Within GGA-PBEsol, the (010) face of orthorhombic GeSiO4 in P2_12_12, no. 18 (4.7 Å film) is found to have a calculated smallest direct gap of 3.683 eV.

The (100) surface of SiO2 in I41/amd (7.1 Å film) was studied in PBE0@PBE, where its calculated smallest direct gap equals 7.187 eV. When bulk SiO2 (P42/mnm) is measured, the optical gap is 8.75 eV (single crystal, 290 K, optical absorption threshold).

Within r²SCAN, B1 cadmium sulphide is found to have a calculated smallest direct gap of 2.609 eV. As measured, CdS (P63mc) has a band gap of 2.5 eV.

monoclinic intermetallic OsRuAl4 in C2/m, no. 12 was studied in MS2, where its calculated smallest direct gap equals 0.591 eV.